{"compound": "InGa6P3Sb4", "space_group": "Cm, No. 8", "system": "neutral Ga antisite on the P site (site 1 of 3), 42-atom supercell", "method": "PBEsol", "calculated gap between filled and empty levels [eV]": 0.000}
{"compound": "Rb3NaAu2BiSb", "space_group": "Pm, No. 6", "method": "HSE06", "volume [Å³ per atom]": 36.4}
{"compound": "ordered Zr1.5Ti0.5CuAu3", "space_group": "I4mm, No. 107", "method": "PET-OMat-S (machine-learned potential)", "formation energy [eV per atom]": -0.47}
{"compound": "Cs2BaHg2S4", "space_group": "C2/m, No. 12", "method": "r2SCAN", "electron effective mass [electron masses]": 0.31}
{"compound": "Na2TiF6", "space_group": "P-31m, No. 162", "system": "substitutional S on the F site, site fraction 1/18", "method": "PBEsol", "remark": "doubtful", "calculated widest gap near the Fermi level [eV]": 1.554}
{"compound": "L12-ordered CoPt3", "system": "substitutional Na on the Pt site, site fraction 1/24", "method": "HISS", "density of states within about 0.4 eV of the Fermi level [states/eV per atom]": 0.445, "spin polarisation near the Fermi level [%]": -6.34, "net spin moment of the cell [μB]": 25.62, "largest spin moment on one atom [μB]": 2.538}
{"compound": "MgPbSnSe3 (11-20)", "space_group": "P3m1, No. 156", "system": "6.2 Å thick", "method": "HSEsol", "calculated smallest direct gap [eV]": 1.012}
{"compound": "ZnAs2 (001)", "space_group": "P4_32_12, No. 96", "system": "9.7 Å thick", "method": "HSE06", "surface energy [J/m²]": 0.38}
{"compound": "ordered In0.6Al0.2Ga0.2P0.4As0.6", "space_group": "Pm, No. 6", "method": "MGGAC", "hole mass (harmonic mean over directions) [m_e]": 0.253}
{"compound": "Ca2Ni2Ge", "system": "(100) film, about 9 Å thick (on the ordered crystal's own axes), with Li for the outermost Ca", "method": "vdW-DF-cx", "density of states within about 0.2 eV of the Fermi level [states/eV per atom]": 0.682}
{"compound": "Ba3Au3Ag2", "space_group": "Cmcm", "method": "MACE-MPA-0 (machine-learned potential)", "formation energy [eV per atom]": -0.57}
{"compound": "SrCo2Ga5", "space_group": "Immm", "system": "(100) surface, 5.9 Å film", "method": "r2SCAN", "calculated band gap [eV]": 0.00}
{"compound": "SnGe5Te6", "space_group": "Pm, No. 6", "system": "substitutional C on the Ge site (site 3 of 3), site fraction 1/10", "method": "SOGGA11", "remark": "doubtful: it includes the strain energy of another functional's geometry", "substitution energy [eV]": 4.36}
{"compound": "Mo5Sn", "space_group": "Cmmm, No. 65", "method": "r2SCAN", "formation energy [eV per atom]": 0.17}
{"compound": "Al2GaPAs2 (010)", "space_group": "Imm2, No. 44", "system": "11.9 Å thick", "method": "HSE06@PBE", "calculated band gap [eV]": 1.78}
{"compound": "FeSi2", "space_group": "P4/mmm, No. 123", "method": "PBEsol", "density of states within about 0.4 eV of the Fermi level [states/eV per atom]": 0.413}
{"compound": "Ti2WNi", "space_group": "P4/mmm", "system": "(110) surface, 4.4 Å film", "method": "TM", "work function [eV]": 4.40}
{"compound": "half-Heusler TiPtGe", "space_group": "F-43m", "system": "Te substituting for Ge, 12.5% Te", "method": "DD-r²SCANH", "remark": "doubtful: the moment doesn't fit the electron count, so bands are partly filled on this k-mesh", "calculated widest gap near the Fermi level [eV]": 1.122, "calculated gap between filled and empty levels [eV]": 0.000, "net spin moment of the cell [μB]": 0.501, "largest spin moment on one atom [μB]": 0.076}
{"compound": "NbRuP", "space_group": "Pnma", "system": "(010) surface, 7.4 Å film", "method": "PBEsol", "work function [eV]": 4.54}
{"compound": "CeNiB4", "space_group": "I4/mmm, No. 139", "system": "neutral vacant Ni site, relative to the pure elements, supercell of 24 atoms", "method": "PBEsol", "formation energy [eV]": 2.70}
{"compound": "SrCa3Rh", "space_group": "R-3m", "system": "Cd substituting for Ca, 1 in 21", "method": "rev-vdW-DF2", "remark": "doubtful: it includes the strain energy of another functional's geometry", "substitution energy [eV]": 0.01}
{"compound": "CoNiSi", "space_group": "Pnma, No. 62", "method": "PBEsol+SOC", "density of states within about 0.4 eV of the Fermi level [states/eV per atom]": 0.791}
{"compound": "IrCo2", "space_group": "P-3m1, No. 164", "system": "substitutional Ni on the Co site (site 4 of 4), Ni doping level: 4.17%", "method": "r2SCAN", "remark": "not the ground state", "lattice constant a [Å]": 2.627, "lattice constant c [Å]": 24.59, "mean distance from the doped site to its 12 nearest neighbours [Å]": 2.544, "change in volume per atom [%]": 0.058}
{"compound": "ordered Mg0.25Zn0.75Te", "space_group": "Amm2, No. 38", "method": "HSE06", "calculated widest gap near the Fermi level [eV]": 2.174, "calculated gap between filled and empty levels [eV]": 2.174, "experimental value": "Mg0.25Zn0.75Te (alloy, F-43m): band gap = 2.4 eV (UV-vis-NIR transmittance)"}
{"compound": "Nb2MoAlC2", "space_group": "P3m1", "system": "neutral C vacancy (site 4 of 4), 48-atom cell", "method": "HSE06", "density of states within about 0.4 eV of the Fermi level [states/eV per atom]": 0.308}
{"compound": "Au2Zn2Al", "space_group": "P2/c", "system": "Si substituting for Al, 1 in 6", "method": "PBEsol", "density of states within about 0.4 eV of the Fermi level [states/eV per atom]": 0.283}
{"compound": "ordered PtNiGe0.5Si0.5", "space_group": "P4mm, No. 99", "system": "neutral vacant Si site, 24-atom supercell", "method": "TM", "density of states within about 0.4 eV of the Fermi level [states/eV per atom]": 0.474}
{"compound": "Sn5Te6 (110)", "space_group": "C2/m, No. 12", "system": "18.6 Å thick", "method": "WC", "calculated band gap [eV]": 0.00}
{"compound": "kyanite (Al2SiO5)", "space_group": "P-1, No. 2", "system": "substitutional Hg on the Al site (site 2 of 4), site fraction 1/8", "method": "HSE06", "calculated widest gap near the Fermi level [eV]": 3.939, "calculated gap between filled and empty levels [eV]": 1.294, "net spin moment of the cell [μB]": 1, "largest spin moment on one atom [μB]": 0.338, "experimental value": "undoped Al2SiO5 (kyanite, P-1): band gap = 9.4 eV (300 K, normal-incidence specular reflectance)"}
{"compound": "TiTa4Mo5", "space_group": "P4/mmm, No. 123", "system": "substitutional vanadium on the Ti site, site fraction 1/4", "method": "r²SCAN+SOC", "remark": "doubtful: it includes the strain energy of another functional's geometry", "substitution energy [eV]": -0.12}
{"compound": "Hf3RhCo2", "space_group": "P4/mmm, No. 123", "method": "HSE06", "density of states within about 0.2 eV of the Fermi level [states/eV per atom]": 0.407, "spin polarisation near the Fermi level [%]": 51.35, "largest spin moment on one atom [μB]": 1.753}
{"compound": "NbPd (101)", "space_group": "P4/mmm, No. 123", "system": "11.5 Å thick", "method": "SCAN+rVV10", "work function [eV]": 4.75}